Computed values

nickel monoxide (NiO) in R-3m, Sb-on-Ni substitution, 1 of 14 replaced by PBEsol => unit cell dimension a 2.973 angstrom, unit-cell parameter c 7.196 angstrom, mean dopant–neighbour distance over the 6 closest atoms 2.258 angstrom, per-atom volume change ΔV/V0 5.039 %
TaMoN in P4/nmm by PBE => unit cell dimension a 3.092 angstrom, unit-cell parameter c 7.827 angstrom [experimental value: a = 3.081, c = 7.8 Å (diffraction)]
Al3InAs4 in P-43m, Ge-on-Al substitution, 1 of 12 replaced by PBE => unit cell dimension a 5.859 angstrom, mean dopant–neighbour distance over the 4 closest atoms 2.580 angstrom, per-atom volume change ΔV/V0 1.032 %
W3NbS2Se6 in P3m1, Te-on-Se substitution (site 1 of 6), 1 of 18 replaced by r2SCAN+D3(BJ) => unit cell dimension a 3.310 angstrom, unit-cell parameter c 25.76 angstrom, mean dopant–neighbour distance over the 3 closest atoms 2.705 angstrom, per-atom volume change ΔV/V0 1.077 %